DFT results

rhombohedral LaFeO3 [R-3c] was studied in r²SCAN, where its volume equals 12.2 Å³ per atom. As measured, LaFeO3 (Pnma) has a volume of 12.11 Å³/atom (diffraction).
Within rev-vdW-DF2, cubic BaSnO3 [Pm-3m] is found to have a volume of 14.3 Å³ per atom. As measured, it has a volume of 13.87 Å³/atom (diffraction).
SrPbNb2O8 [C2/m] was studied in HSE12s, where its volume equals 17.0 Å³ per atom.
Within DFT-LDA, cubic HfS2 (hafnium disulfide) [No. 227] is found to have a volume of 21.0 Å³ per atom.
Within MACE-MPA-0+D3(BJ) (machine-learned potential), In2ZnSnN4 [Pm] is found to have a volume of 14.7 Å³ per atom.
monoclinic PTeSe [No. 12] was studied in r²SCAN, where its volume equals 26.3 Å³ per atom.
Within PET-MAD-S 1.6 (machine-learned potential), BaCd2C3N6 [C2/m] is found to have a volume of 15.1 Å³ per atom.
InGaSb2Se2Te4 [Pm] was studied in DFT-LDA, where its volume equals 27.4 Å³ per atom.
Within HSE, monoclinic Sn2Sc6SiTe3 [No. 12] is found to have a volume of 24.8 Å³ per atom.
Within SevenNet-0 (machine-learned potential), WPd4 [I4/m] is found to have a volume of 15.3 Å³ per atom.
Within WC, Zr2RuIn [P4/mmm] (at 4 GPa) is found to have a volume of 18.9 Å³ per atom.
Within r²SCAN, cubic GaNiTa [No. 216] (-2% biaxial strain in the (001) plane) is found to have a volume of 15.1 Å³ per atom.
trigonal TlSbTeO6 [No. 149] (-2% biaxial strain in the (0001) plane) was studied in MACE-MPA-0 (machine-learned potential), where its volume equals 16.9 Å³ per atom.
Within r²SCAN, trigonal MgRbAsBr6 [No. 149] is found to have a volume of 35.3 Å³ per atom.
Within HSE, tetragonal Sn3CuBa [No. 107] (+0.5% biaxial strain in the (100) plane) is found to have a volume of 26.8 Å³ per atom.
Within rVV10, Sn2STe [R-3m] (at 2 GPa) is found to have a volume of 28.3 Å³ per atom.
trigonal Al3B3As4Sb2 [No. 156] was studied in SevenNet-l3i5+D3(BJ) (machine-learned potential), where its volume equals 19.1 Å³ per atom.
Ga2AsSb [Cm] was studied in GGA-PBEsol, where its volume equals 25.5 Å³ per atom.
Within GGA-PBEsol, tetragonal GaPd2AlSr [No. 119] is found to have a volume of 19.7 Å³ per atom.
Within r²SCAN, tetragonal InAu [No. 141] is found to have a volume of 20.3 Å³ per atom.
CaTlO6I [P312] was studied in r²SCAN, where its volume equals 14.1 Å³ per atom.
Within r²SCAN, monoclinic ordered InTe0.25S0.75 [No. 6] is found to have a volume of 27.3 Å³ per atom.
tetragonal Li2KRbSe2 [No. 99] (-1.5% biaxial strain in the (110) plane) was studied in r2SCAN+D3(BJ), where its volume equals 24.2 Å³ per atom.
rhombohedral Ti6CN5 [No. 155] was studied in GGA-PBEsol, where its volume equals 9.7 Å³ per atom.
Within PBEsol+D3, orthorhombic SrSnO3 (strontium stannate) [No. 63] (-0.8% uniaxial strain along [100]) is found to have a volume of 13.2 Å³ per atom. In the lab, unstrained SrSnO3 (Pnma) shows a volume of 13.13 Å³/atom (diffraction).
Within PET-OMat-S (machine-learned potential), tetragonal Sn2Ru [No. 140] (-0.8% biaxial strain in the (100) plane) is found to have a volume of 19.9 Å³ per atom. As measured, unstrained Sn2Ru (I4/mcm) has a volume of 19.37 Å³/atom (diffraction).
Within GGA-PBEsol, trigonal NbW3C2Si2 [No. 156] is found to have a volume of 12.9 Å³ per atom.
Within PET-MAD-S 1.6 (machine-learned potential), orthorhombic AlInPBi [No. 25] is found to have a volume of 28.5 Å³ per atom.
monoclinic PbHf10Si [No. 12] was studied in HSE, where its volume equals 21.7 Å³ per atom.
In2GaP3 [I-4m2] was studied in r²SCAN, where its volume equals 23.8 Å³ per atom.
Within r²SCAN, hexagonal NiHfP [No. 187] (+1.2% biaxial strain in the (0001) plane) is found to have a volume of 14.5 Å³ per atom.
Within PET-OMAD-S+D3(BJ) (machine-learned potential), orthorhombic AuCOBr [No. 59] (remark: doubtful: it relaxed to a cell whose proportions differ from the given one's by over 8%) is found to have a volume of 21.3 Å³ per atom.